Formula & Space group & System & Functional & Remark & Result & expt. \\
\hline
KNa2Au3Sb2 & R3m & - & PET-MAD-S 1.6 (machine-learned potential) & - & E_form -0.43 eV/atom & - \\
HfZr2TiO8 & I-4 & Sb on the Ti site, 1/4 substitution & DFT-r2SCAN & - & total spin moment ms of the cell 0.999 μB; largest atomic spin magnetic moment 0.253 μB & - \\
Nb6BiSb & Pm-3 & neutral Bi vacancy, 32-atom supercell & DFT-r2SCAN & - & average displacement of first-nearest-neighbor atoms away from the defect site -0.056 angstrom; maximum host-atom displacement Δr_max 0.060 angstrom & - \\
GeSi3C3Sn & R3m & (11-20) facet, 5.0 Å slab & SevenNet-0 (machine-learned potential) & - & surface energy 0.89 J/m^2 & - \\
BaCaTa2O6 & Fm-3m & - & DFT-PBEsol & - & volume per atom 13.2 Å³ per atom & - \\
Mo2S3Te & P2_1/m & sheet, 2 monolayers & DFT (LDA) & - & CBM depth below vacuum 4.92 eV & - \\
MnFeTa2O8 & Cm & - & LAK & - & largest atomic spin magnetic moment 4.128 μB & - \\
NbSeTe & P-6m2 & - & DFT-PBE & doubtful & density of states within about 0.4 eV of the Fermi energy 0.806 states/eV per atom & - \\
KIn2Ga2 & I4/mmm & (100) surface, 4.6 Å film & DFT-PBEsol & - & surface energy 0.53 J/m^2 & - \\
AgCdSb & F-43m & (110) surface, 4.6 Å film & DFT-PBE & - & workfunction 3.96 eV & - \\
Li2SrPbN2 & Fmmm & - & DFT (LDA) & - & density of states within about 0.4 eV of the Fermi energy 0.158 states/eV per atom & - \\
PdPtTe2 & R3m & P on the Te site (next to 3 Pd), 1/14 substitution & SevenNet-0 (machine-learned potential) & doubtful: it includes the strain energy of another functional's geometry & substitutional energy 0.48 eV & - \\
NiZnSn2 & P-3m1 & (10-10) facet, 7.2 Å slab & DFT-PBEsol & - & density of states within about 0.2 eV of the Fermi energy 0.649 states/eV per atom & - \\
Hf2ZrS6 & P-3m1 & neutral Zr vacancy, 36-atom cell, from the pure elements & PET-OMat-S (machine-learned potential) & doubtful: it includes the strain energy of another functional's geometry & formation energy E_f 8.93 eV & - \\
NbSe2 & P6_3/mmc & sheet, number of layers: 1 & optB88-vdW & - & workfunction 5.70 eV & NbSe2 (P63/mmc): work function 5.9 eV \\
InGaPSb & R3m & (11-20) facet, 6.4 Å slab & DFT-PBE & - & IP 4.88 eV & - \\
TaMo2 & Fmmm & (100) surface, 7.9 Å film & EAM (force field) & - & surface energy 2.47 J/m^2 & - \\
rock-salt PbSe & Fm-3m & - & DFT (LDA) & - & lattice parameter a 6.031 angstrom & a = 6.127 Å (NaCl type, 300 K) \\
Pd2Pt4Ge3 & Amm2 & - & DFT-r2SCAN & - & density of states within about 0.4 eV of the Fermi energy 0.213 states/eV per atom & - \\
BaSeS3 & P2_1/m & (001) facet, 13.6 Å slab & DFT-PBEsol & - & IP 4.90 eV & - \\
SnSSe & P-3m1 & Ta on the Sn site, 25% Ta substitution & B3LYP & doubtful: the step to a band edge, which was taken from another method's bands, may not hold here & theoretical E_LUMO − E_HOMO 0.000 eV & - \\
GeSiO4 & P2/c & (001) facet, 7.0 Å slab & HSE03 & - & theoretical smallest direct gap 4.257 eV & - \\
MoSeS & P-3m1 & sheet, 4 monolayers & PW91 & - & IP 5.28 eV & - \\
Y3GaAlN5 & Cm & - & DFT-PBEsol & - & average distance from Y to its 6 nearest neighbors 2.374 angstrom & - \\